DFT results

## NaCrO₂ (C2/m), +1.5% uniaxial strain along [001]
DFT-PBEsol results
net magnetic moment μ: 0.00 μ_B/atom

## GaAlO₃ (R3̄), +0.8% biaxial strain in the (0001) plane
PET-MAD-S 1.6+D3(BJ) (machine-learned potential) results
remark: without LO-TO splitting
maximum zone-center phonon frequency (no LO-TO splitting): 715 cm-1

## NaH (Fm3̄m), +1.2% uniaxial strain along [001]
DFT-PBEsol results
calculated energy gap: 3.58 eV

## Li₂CoSe₂ (P4̄m2)
WC results
remark: not the ground state
average DOS within approximately ±0.2 eV of the Fermi level: 0.543 states/eV per atom
spin polarization near E_F: -26.36 %
largest local spin magnetic moment μ_spin: 2.030 Bohr magnetons

## SnGe2S3 (Cm)
PET-OMAD-S (machine-learned potential) results
remark: doubtful: it relaxed to a cell whose proportions differ from the given one's by over 8%
bulk modulus B_0: 45 GPa

## SbAlPAs (P3m1)
DFT-PBEsol results
crystallographic density D_x: 3.953 g/cm³
avg. NN distance r_NN: 2.486 Å
lattice constant a: 3.881 Å
c-axis length: 8.201 Å
average Sb-site bond length (4 nearest neighbors): 2.894 Å

## TiMoTe₄ (P6̄m2), +3% shear strain between [11-20] and [0001]
rVV10 results
avg. NN distance r_NN: 2.785 Å
smallest first-neighbour distance of molybdenum: 2.781 Å
first-shell Mo bond distance (max.): 2.785 Å

## Mn2Sb2Te5 (P-3m1), spins alternating (10-11) planes
rev-vdW-DF2 results
remark: doubtful: the gap is so narrow that the bands may be crossed or inverted
calculated direct band gap: 0.356 eV

## Nb₂As₃ (C2/m)
DFT-PBEsol results
remark: doubtful: the average over energy may be far from the value at the Fermi level itself, and can even change the other way
average DOS within approximately ±0.2 eV of the Fermi level: 0.433 states/eV per atom

## BaMoO2S (P4/mmm)
DFT-PBE results
remark: doubtful: it includes the strain energy of another functional's geometry
E_f: -1.76 eV per atom

## YScGaN₃ (C2/m)
PET-MAD-S 1.6 (machine-learned potential) results
remark: without LO-TO splitting
maximum zone-center phonon frequency (no LO-TO splitting): 743 cm-1

## ZrSnSe3Te, sheet
DFT-PBE results
average DOS within approximately ±0.2 eV of the Fermi level: 0.171 states/eV per atom

## Pt₂NiGe₂ (Amm2), +0.5% uniaxial strain along [100]
MACE-MPA-0 (machine-learned potential) results
average volume per atom: 15.4 Å³ per atom

## Sb3NTe3 (P-62m)
PET-OMat-S (machine-learned potential) results
remark: without LO-TO splitting
maximum zone-center phonon frequency (no LO-TO splitting): 715 cm-1

## Cs2LiTe3 (Cmcm)
DFT-PBEsol results
E_f: -0.76 eV per atom

## hexagonal diamond Si
DFT-PBE results
remark: without LO-TO splitting
maximum zone-center phonon frequency (no LO-TO splitting): 506 cm-1
experiment: highest zone-centre phonon 516 cm⁻¹ (4-layer polytype, powder, Raman at room temperature)

## Ta₃SiC₄ (P4̄3m), +3% uniaxial strain along [001]
DFT-PBE results
average volume per atom: 13.4 Å³ per atom

## Ta2NbVO10 (Pm), at 1.5 GPa
DFT-r2SCAN results
lattice constant a: 3.907 Å
b: 3.771 Å
c-axis length: 12.68 Å
crystallographic density D_x: 5.920 g/cm³
avg. NN distance r_NN: 1.833 Å
smallest first-neighbour distance of oxygen: 1.602 Å

## ZrO₂ (Pbcn)
rigid-ion Morse (force field) results
lowest optical-branch frequency at the BZ center (negative for an imaginary mode): 181.5 cm-1

## NaSbBr₄, free-standing 2D crystal
AM05 results
ionisation energy: 6.63 eV

## SrCuOS (Pm), -1% uniaxial strain along [100]
DFT (LDA) results
first-shell S bond distance (max.): 2.573 Å
avg. transverse strain ε_T: 0.397 %

## Co₅Ag₆Cu (P3m1), -2.4% biaxial strain in the (10-10) plane
DFT-r2SCAN results
net magnetic moment μ: 0.78 μ_B/atom

## Ag₂CoSn (P4/nmm)
PET-OMat-S (machine-learned potential) results
average volume per atom: 17.0 Å³ per atom

## RuNbO₄ (Cmmm), +2.4% uniaxial strain along [100]
DFT (LDA) results
average volume per atom: 10.9 Å³ per atom